Computed values

| Formula | Symmetry | Case | Functional | Remark | Magnetic moment [μB/atom] | experimental value |
|---|---|---|---|---|---|---|
| TiTaCo₄Ag₂ | No. 115 | - | DFT (r2SCAN) | doubtful: the cells may be in different spin or electronic states, so their differences needn't come from the stated change | 0.10 | - |
| InZnVF₆ | No. 149 | FM | TM | - | 0.22 | - |
| MnAg₂Sn | No. 225 | constrained to the MnPd₂Sn lattice | DFT (LDA) | - | 0.94 | - |
| Cu₄Ni₂SiGeO₁₀ | No. 8 | +2.25% uniaxial deformation along [001] | OFR2 | - | 0.34 | - |
| C₆H₆Cl₆FeO₉Ru₂ | No. 2 | at 0.5 GPa | optB88-vdW | - | 0.13 | - |
| BaTiRuO₆ | No. 149 | - | optPBE-vdW | - | 0.22 | - |
| VPd₂Au | No. 63 | - | MS-B86bl | not the ground state | 0.45 | - |
| RbUF₆ | No. 148 | - | PBEsol+SOC | - | 0.10 | - |
| C₁₂H₃₆Cl₁₂O₆S₆Tc₃ | No. 2 | at 3 GPa | r2SCAN+rVV10+SOC | - | 0.12 | - |
| Co₃Pd₅ | No. 123 | +1.5% (001) biaxial strain | hybrid DFT (HSE06) | - | 1.02 | - |
| TiMn2Fe5 | I4/mmm | - | DFT (LDA) | - | 0.37 | - |
| MnFe₂Ni | No. 123 | +1.6% (001) biaxial strain, out-of-plane dimension fixed | hybrid DFT (HSE06) | - | 2.45 | - |
| V₂TeSe₆ | No. 12 | - | hybrid DFT (HSE06) | - | 0.25 | - |
| rocksalt neptunium monotelluride | - | - | OFR2 | - | 2.22 | - |
| Cr₂BiTe₆ | No. 162 | - | SCAN+rVV10 | - | 0.53 | - |
| Cu2Sb-type MnAlGe | P4/nmm | -1.5% biaxial strain in the (001) plane | DFT-PBEsol | - | 0.61 | unstrained MnAlGe (Cu2Sb type, P4/nmm): saturation moment per atom 0.567 μB (spontaneous moment) |
| Ca₂CrSbO₆ | No. 12 | ↑↑↓ | DFT (r2SCAN) | - | 0.10 | Ca2CrSbO6 (P21/c): saturation moment per atom 0.235 μB (polycrystal, 2 K, magnetization) |
| Rb₂MgMnF₆ | No. 123 | +1.5% (001) biaxial strain | hybrid DFT (HSE06) | not the ground state | 0.50 | - |
| YMn₃Ni₂ | No. 191 | - | DFT-PBEsol | not the ground state | 0.58 | - |
| BaVO₂H | No. 123 | constrained to the SrVO₂H lattice | DFT (r2SCAN) | - | 0.00 | - |
| Ruddlesden–Popper Sr₄Cr₃O₁₀ | - | -0.8% (001) biaxial strain | DFT (r2SCAN) | not the ground state | 0.35 | - |
| Fe₂Co₇Pt₃ | No. 8 | -3% (001) biaxial strain | DFT-PBEsol | - | 1.47 | - |
| CoAg₂Cu₂ | No. 139 | -1% (001) biaxial strain | DFT (r2SCAN) | - | 0.36 | - |
| CuCrSnSe4 | Imma | - | DFT-PBEsol | - | 0.42 | - |
| CuMnO₂ | No. 2 | - | MS2 | - | 0.00 | - |
| BaSm₂Se₃ | No. 164 | - | PBEsol+SOC | - | 1.95 | - |
| MnNiSn | F-43m | - | DFT-PBEsol | - | 1.07 | - |
| manganese hexafluorotitanate (MnTiF₆) | No. 225 | - | hybrid DFT (HSE06) | - | 0.62 | - |
| FeMn₂Pt₃ | No. 156 | - | DFT-PBEsol | not the ground state | 1.77 | - |
| UAuSb₂ | No. 129 | +2% (001) biaxial strain | HSEsol | - | 0.00 | unstrained UAuSb2 (P4/nmm): saturation moment per atom 0.2 μB (1.9 K, spontaneous magnetization) |
| Eu₂H₃Cl | No. 164 | - | GAM | - | 2.33 | - |
| 1T-manganese ditelluride | - | - | r2SCAN-L | - | 1.03 | - |